Calculated properties

Within G0W0 from HSE06 with spin-orbit coupling, CaPb3Se3S (space group Pm-3m, cubic) is found to have an inversion energy by G0W0 (negative if inverted) of 0.39 eV and a margin of the class by G0W0 of 0.39 eV.
Within r²SCAN+D4, GaSiAsSe (space group R3m, rhombohedral) is found to have a formation energy of -0.38 eV/atom.
ZrSn2O6 (space group P42/mnm, tetragonal) was studied in HSE06 hybrid DFT, where its calculated band gap equals 4.26 eV.
Within r2SCAN meta-GGA, BiB3O6 (space group Pca21, orthorhombic) (no spin) is found to have a volume of 8.9 Å³/atom. Experiment gives BiB3O6 (C2) a volume of 11.13 Å³/atom (diffraction).